KBrCl2 in R-3m | r2SCAN meta-GGA | lowest zone-center optical phonon frequency (negative if imaginary) 57.96 cm^-1 | average high-frequency dielectric constant 3.192 | orientationally averaged refractive index in the long-wavelength limit 1.787 | birefringence (ne − no) 0.610
ordered Ba0.5Sr0.5PtO3 in Amm2 | DD-r2SCANH | calculated E_gap 2.51 eV
SrZn5 in F-43m | PET-OMAD-S (machine-learned potential) (remark: without LO-TO splitting) | highest Γ-point phonon frequency 210 cm^-1
ceria (CeO2), +1.6% [110] uniaxial strain | DFT-LDA | calculated lowest direct bandgap 1.931 eV [experiment: unstrained CeO2 (cubic fluorite, Fm-3m): smallest direct gap 3.27 eV (powder, UV-vis absorption)]
Ca2OTe in P4/nmm | DFT (PBEsol) | modulus of rigidity (Hill average) 20.00 GPa | modulus of elasticity (Hill average) 53.69 GPa | elastic stiffness c11 86.24 GPa | elastic stiffness c12 81.44 GPa | elastic stiffness c13 19.24 GPa
weberite-type La3TaO7, -1% [100] uniaxial strain | HSE06 hybrid DFT | calculated lowest direct bandgap 5.129 eV [experiment: unstrained La3TaO7 (orthorhombic weberite, Cmcm): band gap 4.6 eV]
AcKSe2 in R-3m, -3% biaxial strain in the (0001) plane | r2SCAN meta-GGA | static dielectric constant κ 10.5
ordered ZnS0.25Se0.5Te0.25 in P3m1 | mTASK | calculated E_gap 1.92 eV